Computed values

When Cu2Al2SO3 in Pm is calculated with DFT (PBEsol), the enthalpy of formation is -1.60 eV/atom.
When MgAg$_{2}$SiTe$_{4}$ in I$\bar{4}$2m (biaxial ε$_{∥}$ = -3%, (100) plane) is calculated with MACE-MPA-0 (machine-learned potential), the strain energy is 6.537 meV/atom and the average in-plane stress (σ$_{xx}$ + σ$_{yy}$)/2 (tensile > 0) is -1.085 GPa.
When Tl$_{2}$MoCl$_{6}$ in Fm$\bar{3}$m is calculated with r2SCAN meta-GGA, the cell volume per atom is 26.6 Å^3/atom.
When GdGaO$_{3}$ in R3c is calculated with r²SCANh, the cell volume per atom is 11.1 Å^3/atom.
When V$_{3}$InC$_{2}$ in P6$_{3}$/mmc is calculated with r2SCAN meta-GGA, the phonon-limited basal-plane resistivity at 300 K is 22.74 micro-ohm cm, the phonon resistivity ρ$_{ph}$ parallel to c at T = 300 K is 84.45 micro-ohm cm, the e-ph coupling constant is 0.345 and the electron mean free path at 300 K is 4.774 nm.
We ran PET-OMAD-S (machine-learned potential) on ZrTaSi in P4/nmm (remark: without LO-TO splitting) and found that its highest optical phonon frequency at Γ is 346 cm-1.
When Ag$_{2}$ZnSnS$_{4}$ in Pc is calculated with r2SCAN meta-GGA, the orientationally averaged effective hole mass (harmonic average) is 0.422 m0.
We ran DFT (PBEsol) on NaAlPb$_{2}$O$_{6}$ in R3 (remark: without LO-TO splitting) and found that its highest optical phonon frequency at Γ is 601 cm-1.
We ran r2SCAN meta-GGA on NbPd$_{6}$Sb in P4/mmm and found that its phonon-limited basal-plane resistivity at 300 K is 38.77 micro-ohm cm, its phonon resistivity ρ$_{ph}$ parallel to c at T = 300 K is 47.06 micro-ohm cm, its e-ph coupling constant is 0.322 and its electron mean free path at 300 K is 4.947 nm.
When Cs$_{2}$RbTlF$_{4}$ in P2/m is calculated with WC (remark: doubtful), the orientationally averaged effective hole mass (harmonic average) is 1.609 m0.
We ran r²SCAN+D3(BJ)-ATM on CaMg2H6 in P4/mmm and found that its ε(0) is 11.8.
When CuAl$_{2}$AsSe$_{2}$ in I$\bar{4}$m2 is calculated with MS2 (remark: doubtful: it includes the strain energy of another functional's geometry), the enthalpy of formation is -0.61 eV/atom.
We ran r2SCAN meta-GGA on ordered Mg$_{0.6}$Zn$_{0.2}$Cd$_{0.2}$ in Imm2 (1.5 GPa) and found that its density of states within about 0.2 eV of the Fermi energy is 0.273 states/eV per atom.
We ran DFT (PBEsol) on BaFe$_{2}$PAs in I4mm (uniaxial strain ∥ [100]: +0.75%) and found that its lowest optical-branch frequency at the BZ center (negative for an imaginary mode) is 100.8 cm-1.
We ran r²SCAN+D3(BJ) on β-As2Te3 in R-3m (remark: without LO-TO splitting) and found that its highest optical phonon frequency at Γ is 207 cm-1. As measured, it has a highest zone-centre phonon of 198.3 cm⁻¹ (powder, 295 K, Raman scattering).
When Hg3Zn3Se4Te2 in Cm (at 0.5 GPa) is calculated with PET-OMat-S+D3(BJ) (machine-learned potential) (remark: without LO-TO splitting), the highest optical phonon frequency at Γ is 211 cm-1.
We ran HSE06+BSE on CsLiS in P$\bar{6}$m2 and found that its real part of the complex refractive index at 589 nm with excitonic effects is 2.216.
We ran BEEF-vdW on Ta$_{6}$NiPt in Pm$\bar{3}$ (remark: doubtful: the average over energy may be far from the value at the Fermi level itself, and can even change the other way) and found that its density of states within about 0.4 eV of the Fermi energy is 1.014 states/eV per atom.
We ran PET-OMat-S (machine-learned potential) on Ca$_{3}$Ga$_{6}$BiSb$_{2}$ in C2/m and found that its cell volume per atom is 24.1 Å^3/atom.
We ran r2SCAN meta-GGA on RuPdNi2Si8 in P4/mmm and found that its mass density is 5.387 g/cc, its average distance from each atom to its closest neighbor is 2.366 Å, its lattice parameter a is 5.496 Å, its cell parameter along the c axis is 5.608 Å and its Pd-site bond length averaged over the 8 nearest neighbours is 2.466 Å.
We ran vdW-DF-cx on ordered Sc$_{0.25}$In$_{0.25}$Al$_{0.5}$N in P$\bar{4}$m2 (biaxial ε$_{∥}$ = +1.6%, (001) plane) and found that its strain energy is 2.992 meV/atom and its average in-plane stress (σ$_{xx}$ + σ$_{yy}$)/2 (tensile > 0) is 2.276 GPa.
We ran PET-MAD-S 1.6+D3(BJ) (machine-learned potential) on YGaF$_{6}$ in Fm$\bar{3}$m (biaxial ε$_{∥}$ = +2%, (001) plane) and found that its strain energy is 9.983 meV/atom and its average in-plane stress (σ$_{xx}$ + σ$_{yy}$)/2 (tensile > 0) is 4.587 GPa.
When KHfF$_{5}$ in Immm is calculated with DFT-LDA (remark: doubtful), the electron effective mass is 2.23 m0.
When Ga$_{4}$NAs$_{2}$P in R3m is calculated with DFT (PBEsol), the cell volume per atom is 19.1 Å^3/atom.